MACE-MPA-0 (machine-learned potential) run on CoAlSi (P21/m) (remark: without LO-TO splitting) finished: highest zone-center phonon frequency = 408 cm-1
LDA+U run on LuAg2In (I4/mmm) finished: density of states within about 0.4 eV of the Fermi level = 0.329 states/eV per atom
rSCAN run on SrPd2P4 (No. 139) finished: density of states within about 0.2 eV of the Fermi level = 0.152 states/eV per atom
B3LYP run on BaLi2Se2 (I4/mmm) finished: theoretical band gap = 3.06 eV
DD-RSH-CAM run on InAl2P3 (No. 44) finished: theoretical smallest direct gap = 2.393 eV
MACE-MPA-0 (machine-learned potential) run on Ag2Au2SnPbO4 (No. 5) finished: shear modulus (Hill average) = 11.88 GPa, Young's modulus (Hill average) = 32.14 GPa, highest zone-centre vibration of the computed cell = 458.0 cm⁻¹, energy of mixing from AgAuPbO2 and AgAuSnO2 in the C2/c structure = -2.468 meV/atom, Poisson's ratio (Hill average) = 0.353, longitudinal speed of sound in a polycrystal = 2.387 km/s
r2SCAN+rVV10 run on GaGeTe (No. 12), uniaxial strain ∥ [100]: +0.75% finished: volume = 27.8 Å³/atom
optB88-vdW run on C11b Cr2Al (No. 139), +1.6% (110) biaxial strain finished: density of states within about 0.2 eV of the Fermi level = 0.868 states/eV per atom, mean Fermi velocity = 2.710 10⁵ m/s, energy relative to the unstrained cell = 6.897 meV/atom, mean in-plane stress, positive in tension = 5.438 GPa
PBE0 run on In3GaAlAs5 (No. 8), at the lattice parameters of In3GaAlP5 finished: theoretical band gap = 2.21 eV
MACE-MPA-0 (machine-learned potential) run on HfInSe (No. 129) finished: lowest optical phonon at the zone centre (negative if imaginary) = 47.75 cm⁻¹
QSGW run on Ca4AsP11 (P1) finished: theoretical band gap = 2.08 eV
DFT-r2SCAN run on Cu2SnTe3 (No. 44), +0.8% (001) biaxial strain finished: density of states within about 0.2 eV of the Fermi level = 0.097 states/eV per atom, energy relative to the unstrained cell = 0.724 meV/atom, mean in-plane stress, positive in tension = 0.497 GPa
DFT-PBEsol run on Fe3Co4Ge (No. 123) (remark: without LO-TO splitting) finished: highest zone-center phonon frequency = 302 cm-1
HSE06+D3(BJ) run on Zr2SSe2Te (Pm) (remark: doubtful: the gap is so narrow that the bands may be crossed or inverted) finished: theoretical band gap = 0.04 eV
DFT-r2SCAN run on inverse perovskite Ba3PbO finished: volume = 33.0 Å³/atom; vs observed: volume = 32.54 Å³/atom (diffraction)
optB88-vdW run on W4Se3STe4 (No. 6) finished: mean electron effective mass = 0.69 m_e
DFT-r2SCAN run on SrPdO3 (No. 182) finished: lattice constant a = 5.712 Å, lattice constant c = 5.380 Å, density = 5.287 g/cm³, mean distance to the nearest neighbour = 2.117 Å, mean distance from Pd to its 6 nearest neighbours = 2.016 Å
DFT (LDA) run on RbNaAsH (No. 156) finished: volume = 23.9 Å³/atom
N12 run on SrAg2Se2 (No. 139) finished: volume = 22.9 Å³/atom
r2SCAN+D4 run on MgZnS2 (No. 33), +0.5% (001) biaxial strain finished: theoretical band gap = 3.49 eV
PET-OMAD-S (machine-learned potential) run on Zn2SSe (No. 115), +0.8% (001) biaxial strain finished: volume = 20.9 Å³/atom
optB88-vdW run on CaPbTeBr2 (No. 10) finished: volume = 34.5 Å³/atom
DFT-PBEsol run on Ti2CoIr3 (R-3m) finished: lowest optical phonon at the zone centre (negative if imaginary) = -101.2 cm⁻¹
DFT (LDA) run on AgInTe2 (No. 115) finished: volume = 31.6 Å³/atom; vs observed: AgInTe2 (I-42d): volume = 33.02 Å³/atom (diffraction)
DFT-HSE06 run on Sr2Sn4Te5S (C2/m) finished: volume = 32.7 Å³/atom
SevenNet-0 (machine-learned potential) run on ZrAlSe (No. 129) finished: volume = 19.9 Å³/atom
sX-LDA run on YSi2NbO8 (No. 119) finished: theoretical smallest direct gap = 4.205 eV
DFT-PBEsol run on Ga2TaAsO8 (Cmmm) finished: bulk modulus = 206 GPa
PET-OMat-S (machine-learned potential) run on BaSrZn2Sn2 (P-3m1) (remark: without LO-TO splitting) finished: highest zone-center phonon frequency = 169 cm-1
DFT-PBEsol run on Ta3B4 (No. 71) finished: phonon-limited resistivity at 300 K = 9.0 μΩ cm
evGW@r2SCAN run on RbLaIn2Br6 (R3) finished: theoretical band gap = 5.93 eV
DFT-r2SCAN run on Rb4HCl2Br (P2/m), +0.5% uniaxial strain along [100] finished: lowest optical phonon at the zone centre (negative if imaginary) = 36.22 cm⁻¹